Computed values

Compound  Space group  System  measured  Functional  Cell volume per atom [Å^3/atom]
Al4GaP3Se3  Pmm2, No. 25  -  -  HSE06  22.5
intermetallic NbRh  P2/m, No. 10  external pressure of 12 GPa  NbRh (P4/mmm) at ambient pressure: volume = 15.38 Å³/atom (diffraction)  HSE06  14.8
TiAlSi  P-62m  -  -  PET-OMAD-S (machine-learned potential)  14.8
Ga3P2Sb  I-4m2, No. 119  external pressure of 6 GPa  -  LDA  21.0
Cs2Na2SeTe  P4mm  -  -  PBEsol  35.9
zirconium platinum antimonide (Zr6PtSb2)  P-62m, No. 189  -  -  SevenNet-l3i5 (machine-learned potential)  22.3
ordered SrS0.5Se0.5  P4/mmm, No. 123  -  -  MS2  29.2
intermetallic AgAl  P4/nmm, No. 129  -  AgAl (R-3m): volume = 17.18 Å³/atom (diffraction)  r2SCAN  16.5
cesium potassium sodium telluride (CsKNa2Te2)  P-3m1, No. 164  -  -  PET-OMAD-S (machine-learned potential)  36.3
B4 magnesia  -  -  MgO (Fm-3m): volume = 9.34 Å³/atom (296 K, diffraction)  PBEsol  11.9
lead cadmium tin selenide (Pb2CdSnSe4)  R-3m, No. 166  -  -  LDA  25.4
intermetallic CaZnGa  P6_3/mmc, No. 194  external pressure of 0.5 GPa  -  HSE06  21.6